Computed values

V2Pd2AgAu [C2]
functional: GGA-PBEsol
remark: doubtful
density of states within about 0.4 eV of the Fermi level: 0.813 states/eV per atom
spin polarisation near the Fermi level: 3.10 %
largest spin moment on one atom: 0.822 μB
energy of mixing from VPdAu and VPdAg in the C2/c structure: -5.610 meV/atom

FeAl [Imma]
functional: HSE
density of states within about 0.2 eV of the Fermi level: 0.380 states/eV per atom
spin polarisation near the Fermi level: -58.90 %
largest spin moment on one atom: 2.787 μB
lab value: FeAl (Pm-3m): ordered moment = 0 μB (for Fe)

Mg2ZnN2(1 1 0) slab [I4/mmm], 11.1 Å thick film
functional: GGA-PBEsol
ionization potential: 4.37 eV

tetradymite-type Sb2SeTe2, point defect Ge_Sb, substitution level 1/14
functional: rVV10
calculated gap between filled and empty levels: 0.000 eV